## 3C-SiC
LDA results
volume per atom: 10.2 A^3/atom
measured: volume 10.35 Å³/atom (diffraction)

## W4Sn3MoS16 (P-6m2)
PBE+D3(BJ) results
volume per atom: 19.2 A^3/atom

## Y3ScIn2N6 (Pmmm)
PBEsol results
volume per atom: 13.3 A^3/atom

## In2Ga3BN6 (P-6)
rev-vdW-DF2 results
volume per atom: 15.7 A^3/atom

## Si3Ge5 (P-43m)
PBEsol results
volume per atom: 21.8 A^3/atom

## B4PN3 (P-43m)
r2SCAN results
volume per atom: 7.3 A^3/atom

## Ga3P2As (Imm2)
PBE results
volume per atom: 21.7 A^3/atom

## Cr2MoO9 (Cmmm)
PBE results
volume per atom: 13.7 A^3/atom

## PtPdSi2 (P21/m)
PET-OMat-S (machine-learned potential) results
volume per atom: 15.2 A^3/atom

## Ti2CN (C2/m)
PBEsol results
volume per atom: 9.6 A^3/atom

## KInGa2 (Fm-3m)
PBEsol results
volume per atom: 23.3 A^3/atom

## Al6P4SbAs (Cm)
PBEsol results
volume per atom: 22.1 A^3/atom

## GaAl4P4As (R3m)
PBEsol results
volume per atom: 20.9 A^3/atom

## Ge
r2SCAN results
volume per atom: 22.8 A^3/atom
measured: volume 22.63 Å³/atom (diffraction)

## Cr3NiSb4 (P-3m1)
MACE-MPA-0 (machine-learned potential) results
volume per atom: 20.2 A^3/atom

## SnGe2SiO8 (Pm)
MACE-MPA-0 (machine-learned potential) results
volume per atom: 10.0 A^3/atom